Cu$_{3}$Nb$_{2}$O$_{8}$ (P$\bar{1}$, #2) / r²SCAN (remark: not the ground state) / D(E) averaged from about 0.4 eV below to about 0.4 eV above E$_{F}$: 0.055 states/eV per atom / spin polarization P close to the Fermi level: -6.67 % / largest atomic spin magnetic moment: 0.656 Bohr magnetons; vs experimental value: ordered moment 0.69 μB (triclinic, polar helicoidal magnetic phase, powder, for Cu, 1.6 K)
RbKNaLiTe$_{2}$ (Pmm2, #25) / DD-r2SCANH / computed band gap: 3.81 eV
Ga$_{4}$Al$_{3}$N$_{5}$P$_{2}$ (Cm, #8), Hg$_{\mathrm{Ga}}$ (site 3 of 4), 1 in every 8 substituted / r²SCAN / unit-cell edge length a: 24.70 angstrom / b: 3.290 angstrom / c-axis length: 4.783 angstrom / average bond length at the dopant site (4 nearest neighbors): 2.265 angstrom / change in average atomic volume: 2.678 %
K$_{2}$CuBrCl$_{6}$ (I4/mmm, #139) / DD-RSH-CAM / computed band gap: 1.52 eV
MgZr$_{2}$N$_{3}$ (Pnma, #62), (001) slab, thickness t = 4.8 Å / PBEsol / D(E) averaged from about 0.2 eV below to about 0.2 eV above E$_{F}$: 0.329 states/eV per atom
Cs$_{2}$SnCl$_{4}$Br$_{2}$ (I4/mmm, #139), (100) slab, thickness t = 11.3 Å / r²SCAN / valence band maximum below the vacuum level: 7.20 eV
RhZn$_{2}$Ga (P6$_{3}$/mmc, #194), (0001) slab, thickness t = 4.0 Å / r²SCAN / specific surface energy: 1.24 J/m^2
ZrAgZnSn (Pmmm, #47) / r²SCAN / unit-cell edge length a: 4.114 angstrom / b: 4.225 angstrom / c-axis length: 4.390 angstrom
Ti$_{2}$Ru$_{3}$Ni$_{2}$Al$_{3}$ (P4mm, #99), (110) slab, thickness t = 6.4 Å / HSE06 (remark: doubtful: it includes the strain energy of another functional's geometry) / specific surface energy: 2.40 J/m^2
Li$_{7}$TaO$_{6}$ (R3, #146), Na$_{\mathrm{Li}}$ (site 2 of 3), 1 in every 14 substituted / HSE06 / c-axis length: 14.54 angstrom / average bond length at the dopant site (4 nearest neighbors): 2.189 angstrom / change in average atomic volume: 3.626 %
RhCu2Al4 (Cmmm) / HSE12s / D(E) averaged from about 0.4 eV below to about 0.4 eV above E$_{F}$: 0.189 states/eV per atom
InGa3AsSb3 (Cm), (010) surface, 5.5 Å film / r²SCAN / computed band gap: 0.00 eV
Cu$_{2}$SiSe$_{4}$ (I$\bar{4}$2m, #121), (101) slab, thickness t = 18.9 Å / WC (remark: doubtful: it includes the strain energy of another functional's geometry) / specific surface energy: 0.37 J/m^2
Nb3MoRu (Cmcm) / r²SCAN / heat of formation: -0.26 eV atom⁻¹
YNiIn (P$\bar{6}$2m, #189), (10$\bar{1}$0) slab, thickness t = 19.1 Å / PBEsol / D(E) averaged from about 0.2 eV below to about 0.2 eV above E$_{F}$: 0.846 states/eV per atom
BaSrZnBi$_{2}$ (Cmc2$_{1}$, #36) / HSE06 / heat of formation: -0.86 eV atom⁻¹
infinite-layer CaCuO$_{2}$, F$_{\mathrm{O}}$, 1 in every 16 substituted / BEEF-vdW (remark: doubtful: it includes the strain energy of another functional's geometry) / substitution energy E$_{sub}$: -1.54 eV
Y$_{4}$N$_{2}$Br$_{3}$Cl$_{3}$ (Cm, #8) / TPSS (remark: doubtful: it includes the strain energy of another functional's geometry) / heat of formation: -2.10 eV atom⁻¹
ordered BaTe$_{0.25}$Se$_{0.75}$ (Im$\bar{3}$m, #229) / PBEsol / heat of formation: -1.84 eV atom⁻¹
BaPbHf$_{2}$O$_{6}$ (Fm$\bar{3}$m, #225) / PBEsol (remark: doubtful) / m$_{h}$* (harmonic average over directions): 1.587 m_e
MoPt$_{2}$ (Immm, #71), (100) slab, thickness t = 9.6 Å / MEAM (force field) / specific surface energy: 2.57 J/m^2
Ag$_{4}$Ga$_{4}$Se$_{7}$S (P1, #1) / HSE06 / Se–neighbour distance averaged over the 4 closest atoms: 2.546 angstrom
CaB$_{2}$N$_{3}$H$_{13}$ (P2$_{1}$/c, #14), C$_{\mathrm{N}}$ (site 3 of 3), 1 in every 12 substituted / rMS-RPBEl (remark: doubtful) / computed largest gap near E$_{F}$: 2.770 eV
Mg5Pt3 (I4/mcm), (101) surface, 7.0 Å film / N12 / work function φ: 3.39 eV